Formula	Symmetry	Case	Functional	Remark	Result	measured
monoclinic MgSnSSe	P2/m, No. 10	under 9 GPa pressure	PET-MAD-S 1.6 (machine-learned potential)	-	atomic volume 20.2 Å³/atom	-
rhombohedral Zr2Ti2C3N	R-3m, No. 166	-	rev-vdW-DF2	-	electronic density of states near the Fermi level (within about 0.2 eV) 0.252 states/eV per atom	-
trigonal InGa5AsSb5	P3m1, No. 156	-	HSE06	-	calculated lowest direct bandgap 0.615 eV	-
trigonal Fr4K2ICl5	P-3m1, No. 164	under 4 GPa pressure	HSE06	-	calculated bandgap 4.49 eV	-
monoclinic FePSe	P21/c, No. 14	uniaxial strain ∥ [001]: -0.75%	r2SCAN	doubtful: the gap is so narrow that the bands may be inverted	hole effective mass mh* harmonically averaged over directions 1.076 m_0	-
tetragonal Sc2CrAg	P4/mmm, No. 123	-	PBEsol	-	total magnetic moment per atom 0.51 μB per atom	-
Sc3HfCo4	Pmmm	-1.5% biaxial strain in the (001) plane	MACE-MPA-0 (machine-learned potential)	-	atomic volume 15.1 Å³/atom	-
trigonal PoBiBr	P3m1, No. 156	uniaxial strain ∥ [11-20]: +2%	PBE0	-	calculated bandgap 1.66 eV	-
hexagonal HfZr	P-6m2, No. 187	-	WC	-	electronic density of states near the Fermi level (within about 0.2 eV) 0.983 states/eV per atom; mean Fermi speed 3.002 10⁵ m/s	-
orthorhombic CoNi4Ag3	Cmmm, No. 65	-	PBEsol+DMFT	-	calculated bandgap 0.00 eV	-
tetragonal CoZr4N5	I4/m, No. 87	non-spin-polarized	LDA	doubtful: it includes the strain energy of another functional's geometry	energy relative to the ferromagnetically initialized state 289.0 meV per Co atom	-
monoclinic Pb7Se6Te	C2/m, No. 12	-	LDA	doubtful: the gap is so narrow that the bands may be inverted	CBM effective mass 0.11 m_0	-
monoclinic C7H8N4Te	P21, No. 4	-	LDA	doubtful	CBM effective mass 4.77 m_0	-
cubic MnTe	F-43m, No. 216	(111)-plane biaxial strain: +1.5%, cell clamped out of plane	r2SCAN	-	max. atomic spin moment ms 4.540 Bohr magnetons; orbital moment m_orb of the most strongly magnetic element 0.011 Bohr magnetons; strain energy per atom 4.285 meV/atom; ⟨σ∥⟩ (tension positive) 1.367 GPa	unstrained MnTe (hexagonal NiAs type, P63/mmc): ordered moment = 4.8 μB (for Mn, neutron diffraction)
scheelite SrWO4	-	(110) biaxial strain, ε = -2.4%	r2SCAN	-	calculated lowest direct bandgap 4.736 eV	-
tetragonal VFeCoSi	P4222, No. 93	-	PBEsol	-	electronic density of states near the Fermi level (within about 0.4 eV) 0.949 states/eV per atom; spin polarization near the Fermi level 32.70 %; max. atomic spin moment ms 0.799 Bohr magnetons	-